* barringerite (diiron phosphide): PBE density of states within about 0.2 eV of the Fermi energy 0.996 states/eV per atom, spin polarisation of the electronic states near the Fermi level -46.16 %, maximum local spin moment 2.092 μ_B [observed: ordered moment 2.2 μB (for Fe, the largest, at the site with five P neighbours, by neutron diffraction)]
* Ti2Se2STe [P3m1], at 8 GPa: r2SCAN+rVV10 DOS at E_F 0.602 states/eV per atom
* CoTi5Sb9 [P4/n]: PBE magnetization M 0.00 μB/atom
* VTaC2 [P-6]: PBEsol (remark: doubtful: the average over energy may be far from the value at the Fermi level itself, and can even change the other way) density of states within about 0.4 eV of the Fermi energy 0.489 states/eV per atom
* Ga4ZnNi [C2/m], -1.5% biaxial strain in the (001) plane: PBEsol mean atomic volume 16.0 Å³ per atom
* CoCaSiO4 [Pnma]: PBE+U unit cell dimension a 11.23 Å, b lattice parameter 6.439 Å, unit cell dimension c 4.872 Å
* ZrTi3O8 [C222], +1.5% uniaxial strain along [010]: GFN1-xTB (tight binding) calculated direct gap E_g,dir 1.740 eV
* aluminium nitride, on the lattice of GaN: LDA calculated bandgap 3.75 eV [observed: unstrained AlN (2H, P63mc): band gap 6.05 eV (direct)]
* IrRuNa4O6 [C2], +0.5% uniaxial strain along [100]: PBE maximum local spin moment 1.584 μ_B
* PbGePBi [R3m]: AM05 (remark: doubtful: it includes the strain energy of another functional's geometry) E_f 0.36 eV per atom
* Ru6PtNiSi4 [Pm]: PBE mean atomic volume 13.2 Å³ per atom
* SnInCu [I4mm]: PET-OMat-S (machine-learned potential) E_f 0.08 eV per atom
* ordered In0.25Ga0.75S [P3m1]: SevenNet-0+D3(BJ) (machine-learned potential) lowest q = 0 optical phonon frequency ν_opt (minus sign if imaginary) 19.01 cm⁻¹
* ZrTiPTe2, two-dimensional crystal: r2SCAN density of states within about 0.2 eV of the Fermi energy 0.391 states/eV per atom
* GeSi2 [Imm2]: GFN1-xTB (tight binding) mean atomic volume 22.7 Å³ per atom
* scheelite-type silver(I) perrhenate: WC average electron effective mass 0.99 m₀
* BiLiCl4 [C2/m]: optB88-vdW (remark: doubtful) average electron effective mass 0.76 m₀
* AgLa3GeS7 [P63], -2% biaxial strain in the (0001) plane: r2SCAN calculated bandgap 2.29 eV [observed: unstrained AgLa3GeS7 (hexagonal, P63): band gap 2.5 eV]
* delta-AuSn [P63/mmc], +2% uniaxial strain along [1-100], other dimensions held: PET-OMAD-S (machine-learned potential) strain energy per atom 2.900 meV/atom, longitudinal stress in uniaxial tension (+) or compression (−) 2.071 GPa
* WMoCo6 [P-6m2]: r2SCAN+rVV10 (remark: doubtful: it includes the strain energy of another functional's geometry) E_f 0.10 eV per atom
* Pb2SnCa [P4/mmm]: AM05 calculated bandgap 0.00 eV
* nevskite (BiSe) [P-3m1]: GFN1-xTB (tight binding) mean atomic volume 26.7 Å³ per atom [observed: BiSe (Fm-3m): volume 26.87 Å³/atom (diffraction)]
* PdAu3Sn [P3m1], -2.25% biaxial strain in the (0001) plane, other dimensions held: r2SCAN (remark: doubtful) strain energy per atom 17.72 meV/atom
* ordered Ta0.5Nb0.5W [C2/m], C2/m order with 67% unlike pairs: PET-OMat-S (machine-learned potential) E_f -0.04 eV per atom
* diruthenium trioxide [C2/c]: PBE mean atomic volume 10.6 Å³ per atom
* TiBiFe2O6 [R3], -1.6% uniaxial strain along [0001]: PBEsol magnetization M 0.01 μB/atom
* ordered Zr0.5Ti0.5Si [Pmn21], +0.8% biaxial strain in the (010) plane: PBE unit cell dimension a 3.757 Å, b lattice parameter 6.728 Å, unit cell dimension c 5.225 Å, crystallographic density D_x 4.910 g cm⁻³, mean distance to the closest neighbouring atom 2.558 Å, minimum first-shell coordination distance d_min of Zr 2.721 Å
* rock-salt ScN [Fm-3m], +2% biaxial strain in the (001) plane: SevenNet-l3i5 (machine-learned potential) (remark: without LO-TO splitting) top zone-centre optical mode 329 cm⁻¹ [observed: ScN (Fm-3m): highest zone-centre phonon 340.7 cm⁻¹ (film, spectroscopic ellipsometry)]
* Al2ScLaO6 [Imm2]: SevenNet-0 (machine-learned potential) mean atomic volume 10.5 Å³ per atom
* GeO2 [C2221]: r2SCAN average electron effective mass 0.48 m₀
* ordered Mg0.6Zn0.4O [R-3m]: LDA average electron effective mass 0.31 m₀
* Bi4Se3Te3, sheet: HSE06 calculated direct gap E_g,dir 1.755 eV